DFT results

With DFT (PBEsol), we obtain for Ba₃WO₆ [R-3, rhombohedral] (remark: doubtful) a direction-averaged hole mass mh (harmonic mean) of 3.783 m0.

With DFT (PBE), we obtain for Pt2Si [I4/mmm] (+1% biaxial strain in the (001) plane) an atomic volume of 16.0 Å^3/atom. As measured, unstrained Pt2Si (I4/mmm) has a volume of 15.49 Å³/atom (diffraction).

Calculations on Sr₂TiRuO₆ [I4/m, tetragonal] with AM05 yield a magnetic moment per atom of 0.19 μ_B/atom.

Calculations on HfPtS₄ [P2/m, monoclinic] (+2% biaxial strain in the (100) plane, other dimensions held) with vdW-DF-C09 (remark: without LO-TO splitting) yield a highest phonon wavenumber at q = 0 (without LO–TO splitting) of 340 cm^-1.

Calculations on IrCuGa₆ [P-6m2, hexagonal] with DFT (PBEsol) yield a lattice parameter a of 4.348 angstrom, a c of 7.818 angstrom, a mass per unit volume of 8.745 g/cm^3 and a nearest-neighbor distance averaged over all atoms of 2.532 angstrom.

Calculations on MoCo₂ [Fd-3m, cubic] (+1.2% biaxial strain in the (001) plane) with DFT (PBEsol) (remark: doubtful) yield a strain energy per atom of 4.659 meV atom⁻¹.

Calculations on TiNbMoSi₆ [P2, monoclinic] (+2.25% biaxial strain in the (001) plane) with LAK yield a calculated energy band gap of 0.00 eV.

With DFT (PBEsol), we obtain for PbCaHfZrO₆ [F-43m, cubic] (remark: doubtful) a direction-averaged hole mass mh (harmonic mean) of 1.472 m0.

With DFT (PBEsol), we obtain for Na₃In [Fm-3m, cubic] a min. optical phonon freq. at Γ (imag. as negative) of 85.88 cm^-1.

With DFT (PBE), we obtain for Pb₂ZrTiO₆ [P4mm, tetragonal] (+0.75% uniaxial strain along [100]) a me* of 0.85 m0.

Calculations on Bi₂NiAlO₆ [P4/mmm, tetragonal] with DFT (PBE) yield an atomic volume of 11.0 Å^3/atom.

Calculations on Ga₅P₃As₂ [R3m, rhombohedral] with GFN1-xTB (tight binding) (remark: without LO-TO splitting) yield a highest phonon wavenumber at q = 0 (without LO–TO splitting) of 335 cm^-1.